Computed values

When Ge5Si9 in No. 8 (shear strain of +2.4% between the [001] and [010] directions) is calculated with GFN1-xTB (tight binding), the computed bandgap is 0.28 eV.
When LaIr3Si2 in No. 191 is calculated with r2SCAN+rVV10, the ΔEf is -1.00 eV per atom.
We ran DFT-LDA on HfO2 in Fm-3m (on the lattice of CeO2) and found that its computed lowest direct bandgap is 3.143 eV. When unstrained HfO2 (monoclinic, P21/c) is measured, the smallest direct gap is 5.61 eV (powder, 300 K, diffuse reflectance).
When CrPS4 (chromium phosphorus tetrasulfide) in No. 12 (under biaxial strain of -0.75% in the (001) plane) is calculated with DFT-LDA, the largest atomic spin magnetic moment is 3.012 Bohr magnetons, the strain energy is 0.914 meV/atom and the mean in-plane normal stress in the tension-positive convention is -1.055 GPa. When CrPS4 (C2/m) is measured, the ordered moment is 2.8 μB (for Cr, give or take 0.1, at 3 K, by neutron diffraction, on a powder).